First-principles data

wurtzite ClCu (P63mc), (10-10) facet, 10.0 Å thick film | PBE | ⟨d_NN⟩ 2.278 Å | film thickness (nucleus to nucleus) 7.939 Å | shortest interatomic distance 2.255 Å
Ge3Si11 (Cm), B substituting for Si (site 2 of 11), 1 in 22 | PBE (remark: doubtful) | calculated HOMO-LUMO gap 0.000 eV
Ti2Pd3 intermetallic (Cmcm), (001) facet, 4.6 Å thick film | PBE | WF 4.34 eV
indium aluminum oxide InAlO3 (R3c), (11-20) facet, 5.2 Å thick film | PBE | calculated minimum direct energy gap 1.677 eV
cubic BaO3Zr (Pm-3m), N substituting for O, doped with 16.7% nitrogen | TPSS | total spin magnetic moment of the cell 1 Bohr magnetons | largest local magnetic moment (spin contribution) 0.546 Bohr magnetons
molybdenum tantalum telluride MoTaTe4 (P-6m2), Cr substituting for Mo, 1/4 substitution | vdW-DF-C09 (remark: doubtful: the cells may differ in a second way, such as a distortion that only some of them made, so their differences needn't come from the stated change) | density of electronic states g(E) within roughly 0.4 eV on either side of the Fermi level 0.440 states/eV per atom
GaInSeTe (R3m), isolated sheet, 2L | HSE06@PBE (remark: doubtful) | conduction band minimum below the vacuum level 3.46 eV
GeMnTe4Tl2 (I-42m) | PBEsol | largest local magnetic moment (spin contribution) 3.947 Bohr magnetons
PtPdGeSi (Pmn21) | PBEsol | length of lattice vector a 3.563 Å | cell parameter along the b axis 5.697 Å | unit-cell edge length c 6.051 Å
tantalum molybdenum sulfide TaMo3S8 (Pmm2) | GFN1-xTB (tight binding) (remark: doubtful: it relaxed to a cell whose proportions differ from the given one's by over 8%) | density of electronic states g(E) within roughly 0.4 eV on either side of the Fermi level 0.297 states/eV per atom
Hf2Ti3N5 (I4/mmm) | PBEsol | density of electronic states g(E) within roughly 0.4 eV on either side of the Fermi level 0.375 states/eV per atom
As2Te3, S substituting for As (3-fold site) in a sheet, doped with 25% sulfur | AM05 (remark: doubtful) | WF 4.18 eV
Al8As3PSb4 (R3m) | rSCAN (remark: doubtful: it includes the strain energy of another functional's geometry) | formation energy -0.41 eV per atom
calcium nickel silicide CaNi2Si (P63/mmc), (10-10) facet, 3.4 Å thick film | LDA (remark: doubtful: the k-mesh, or the interpolation on it, may be too coarse) | density of electronic states g(E) within roughly 0.2 eV on either side of the Fermi level 0.759 states/eV per atom
tantalum tungsten oxide TaWO4 (Cmmm) | PBE (remark: doubtful: the cell's symmetry or starting geometry may have kept it from a lower structure) | density of electronic states g(E) within roughly 0.4 eV on either side of the Fermi level 0.433 states/eV per atom
rhombohedral B2Mo, neutral interstitial H atom, 24-atom supercell, Mo-rich conditions | PBE | formation enthalpy 1.03 eV
Al2As3GaIn3P3 (Cm), (010) facet, 12.3 Å thick film | LDA (remark: doubtful: it includes the strain energy of another functional's geometry) | surface energy γ 0.85 J/m2
tetragonal BiOI (P4/nmm), sheet, 1 layer | revPBE+D3(BJ) | ionisation energy 6.47 eV
tetragonal MgO6Sr2W, (100) facet, 8.4 Å thick film | r2SCAN (remark: doubtful: it includes the strain energy of another functional's geometry) | surface energy γ 1.49 J/m2
zirconium titanium silicide ZrTiSi2 (Pmn21), (100) facet, 3.7 Å thick film | PBEsol | ⟨d_NN⟩ 2.507 Å | film thickness (nucleus to nucleus) 2.090 Å | shortest interatomic distance 2.395 Å
Mn4Cu intermetallic (R-3m), (10-11) facet, 6.4 Å thick film | PET-OMat-S (machine-learned potential) | surface energy γ 2.38 J/m2
Bi2Sb4Te9 (P-3m1) | PBE+D3(BJ) | Hill-averaged shear modulus G_H 24.48 GPa | VRH Young's modulus 60.78 GPa | second-order elastic constant C11 77.51 GPa | second-order elastic constant C12 20.15 GPa | second-order elastic constant C13 27.70 GPa
beta-N4Si3 | PBEsol | calculated largest spacing between adjacent energy levels near the Fermi level 4.172 eV | calculated HOMO-LUMO gap 4.172 eV; vs observed: N4Si3 (amorphous): band gap 5.0 eV (stoichiometric)
ε-FeSi (P213), neutral Si-on-Fe antisite, 32-atom cell, Fe-rich | LAK (remark: doubtful: it includes the strain energy of another functional's geometry) | formation enthalpy 1.61 eV
Ba3BAsO3 (P63/mmc), neutral Cu interstitial, 32-atom cell | PBE0 (remark: doubtful) | total spin magnetic moment of the cell 0.333 Bohr magnetons | largest local magnetic moment (spin contribution) 0.014 Bohr magnetons
Al3GaO6 (R3), Sn substituting for Al (site 2 of 3), 1 in 12 | vdW-DF-cx (remark: doubtful: it includes the strain energy of another functional's geometry) | substitutional energy 6.82 eV
wurtzite CdS, neutral S vacancy, 36-site supercell | PBE+D3(BJ) | calculated largest spacing between adjacent energy levels near the Fermi level 1.661 eV | calculated HOMO-LUMO gap 1.661 eV; vs observed: undoped CdS (P63mc): band gap 2.42 eV
PbSb2Te4 (R-3m), isolated sheet, 2L | LDA (VWN) | calculated bandgap 0.37 eV
C2SiTa (R3m), (11-20) facet, 4.8 Å thick film | r2SCAN | WF 4.43 eV
lead tin oxide PbSn3O4 (P4mm) | HSE06@PBE | calculated bandgap 0.69 eV
ScNbSi2 (Pmn21), (100) surface, 7.3 Å film | PBEsol | WF 3.91 eV
vanadium chromium arsenide VCrAs2 (Pmc21), (010) facet, 18.5 Å thick film | WC | density of electronic states g(E) within roughly 0.2 eV on either side of the Fermi level 0.710 states/eV per atom